PET-MAD-S 1.6+D3(BJ) (machine-learned potential) predicts that wurtzite CdS (P63mc) has a volume of 25.0 Å^3/atom. In the lab, it shows a volume of 25.12 Å³/atom (diffraction).